First-principles data

r2SCAN+rVV10 run on hexagonal NbCrS4 (#187), +1.2% biaxial strain in the (0001) plane (remark: doubtful) finished: electronic DOS in a window of about ±0.2 eV centered on the Fermi energy = 0.496 states/eV per atom, strain energy Es = 4.048 meV per atom, average in-plane normal stress (+ tensile, − compressive) = 2.897 GPa
PBEsol run on monoclinic Sn3SiO8 (#3), +2% uniaxial strain along [100] finished: maximum distance from O to its first-shell neighbors = 2.093 angstrom, mean strain normal to the load axis = -0.679 %
revPBE run on SnSi2CGe2 (Cm) finished: electronic DOS in a window of about ±0.2 eV centered on the Fermi energy = 0.140 states/eV per atom
r2SCAN+rVV10 run on rhombohedral Co3PdGeSi3 (#146), +2% biaxial strain in the (0001) plane finished: volume = 11.9 Å^3/atom
r²SCAN run on cubic Cu2O (#224), +1.2% biaxial strain in the (110) plane finished: effective mass of electrons = 0.93 m_0; vs experiment: unstrained Cu2O (Pn-3m): electron mass 0.98 m_e
PBE run on rhombohedral Ge2SeTe (#166), at 1 GPa finished: lattice parameter a = 4.108 angstrom, cell parameter along the c axis = 20.06 angstrom, ρ_calc = 5.981 g/cm^3, average nearest-neighbor distance ⟨dNN⟩ = 2.871 angstrom, shortest Te nearest-neighbour distance = 2.966 angstrom, maximum distance from Te to its first-shell neighbors = 2.966 angstrom
rSCAN run on Ni, spins ferromagnetic finished: calculated band gap Eg = 0.00 eV; vs experiment: Ni (Fm-3m): band gap 0 eV (a metal, no gap)
SCAN run on monoclinic NiCo3C2 (#6) finished: electronic DOS in a window of about ±0.2 eV centered on the Fermi energy = 0.558 states/eV per atom
GW (G0W0@PBEsol) run on trigonal AlGaIn2N4 (#156) finished: calculated direct gap Eg,dir = 1.061 eV
PBE run on orthorhombic WNbO4 (#65), +1.6% biaxial strain in the (001) plane finished: average in-plane normal stress (+ tensile, − compressive) = 8.010 GPa
HSE06@PBE run on GaB5N3Sb3 (C2) finished: calculated band gap Eg = 0.90 eV
HSEsol run on hexagonal GaInY2O6 (#187), at 2 GPa finished: calculated direct gap Eg,dir = 4.221 eV
PET-OMAD-S (machine-learned potential) run on orthorhombic MoTa (#65) finished: formation energy from the elements = -0.09 eV atom⁻¹
PW91 run on zinc blende SnGe finished: Voigt–Reuss–Hill shear modulus = 28.65 GPa, Hill-averaged Young's modulus = 70.59 GPa, elastic tensor component C11 = 71.68 GPa, elastic tensor component C12 = 29.95 GPa, elastic tensor component C44 = 35.44 GPa
MS2 run on hexagonal HfInN2F (#187), on the lattice of GaHfN2F finished: calculated band gap Eg = 1.10 eV
PBEsol run on tetragonal Ni3Ir3FeGe (#99) (remark: not the ground state) finished: volume = 12.4 Å^3/atom
r2SCAN+rVV10 run on rhombohedral Sn2SeO3 (#166) finished: effective mass of electrons = 0.27 m_0
PW91 run on tetragonal Ti2CaPbO6 (#121) (remark: doubtful) finished: effective mass of electrons = 0.86 m_0
PBEsol run on FeZn3Br8, two-dimensional structure finished: electronic DOS in a window of about ±0.2 eV centered on the Fermi energy = 0.449 states/eV per atom, spin polarization ratio near the Fermi energy = -100 %, largest atomic spin magnetic moment = 3.438 Bohr magnetons
PBE run on LiAlCr4S8 (F-43m) finished: total magnetic moment per atom = 0.86 Bohr magnetons per atom
MACE-MPA-0 (machine-learned potential) run on orthorhombic NiCoFeHf (#25) finished: volume = 13.8 Å^3/atom
r²SCAN run on Ag finished: volume = 17.3 Å^3/atom; vs experiment: volume 17.05 Å³/atom (293 K, diffraction)
PET-OMat-S (machine-learned potential) run on InGaAl2N4 (Cm) finished: formation energy from the elements = -0.78 eV atom⁻¹
MACE-MPA-0 (machine-learned potential) run on monoclinic PbGeSi10 (#8) finished: bulk modulus B0 = 74 GPa